Calculated properties

We ran PBEsol on BSi2P in I-42d and found that its formation energy is -0.18 eV per atom.
We ran AM05 on Ag2HfLiNaS4 in P-42m, no. 111 and found that its static dielectric constant is 7.0.
When CoCuPd8 in Cmmm is calculated with PET-OMat-S (machine-learned potential), the bulk modulus is 159 GPa.
We ran PET-OMat-S (machine-learned potential) on CoO2Sn in P63/mmc, no. 194 and found that its bulk modulus is 132 GPa.
When V2Ru3In in P4/mmm is calculated with SG4, the density of states within about 0.4 eV of the Fermi level is 0.983 states/eV per atom.
In the lab, unstrained NZr (Fm-3m) shows a resistivity of 20 μΩ cm (ceramic) and an electron–phonon coupling constant of 0.67. In the lab, unstrained NZr (NaCl type, Fm-3m) shows a resistivity of 13.6 μΩ cm (298 K). When rock-salt NZr (under uniaxial strain of +2.4% in the [001] direction) is calculated with r2SCAN, the resistivity from phonons at 300 K (in the basal plane) is 14.51 μΩ cm, the resistivity from phonons at 300 K (along c) is 19.89 μΩ cm, the electron-phonon coupling constant λ is 0.909 and the electrons' mean free path at 300 K is 4.368 nm.
We ran r²SCAN+rVV10 on Ge2SSe2Te in P3m1, no. 156 (remark: without LO-TO splitting) and found that its highest zone-center phonon frequency is 349 cm⁻¹.
Measurements on LaSe (Fm-3m) find a volume of 27.82 Å³/atom (diffraction). When NaCl-type LaSe is calculated with WC, the volume is 27.8 Å³ per atom.
When Sr2PbO4 in Pbam is calculated with r2SCAN, the highest zone-centre vibration of the computed cell is 533.2 cm⁻¹.
When Ca2Rh in Fm-3m is calculated with PET-OMAD-S (machine-learned potential), the longitudinal speed of sound in a polycrystal is 4.158 km/s, the transverse speed of sound in a polycrystal is 2.048 km/s and the elastic Debye temperature is 230.3 K.
We ran TM on NbRuIr2 in P4/mmm and found that its density of states within about 0.2 eV of the Fermi level is 0.655 states/eV per atom and its mean Fermi velocity is 5.163 10⁵ m/s.
We ran r2SCAN on PtSn2 in I4/mcm, no. 140 and found that its resistivity times mean free path, ρλ (along c) is 16.22 10⁻¹⁶ Ω m².
When GeSiTa2Zr2 in Imma, no. 74 is calculated with HSE06, the volume is 18.3 Å³ per atom.
When O8Sr6Zr in Fm-3m, no. 225 (under uniaxial strain of +3% in the [111] direction) is calculated with r2SCAN, the lowest optical phonon at the zone centre (negative if imaginary) is 62.46 cm⁻¹, the mean electronic relative permittivity is 3.382, the long-wavelength refractive index (mean over directions) is 1.839 and the birefringence (extraordinary less ordinary index) is 0.014.
We ran LDA on AgBaGaZn2 in Imm2, no. 44 (pressure: 4 GPa) and found that its calculated band gap is 0.00 eV.
In experiments on Si2N2O (Cmc21), the volume is 11.70 Å³/atom (diffraction). When Si2N2O in Cmc21 is calculated with MS1, the volume is 12.0 Å³ per atom.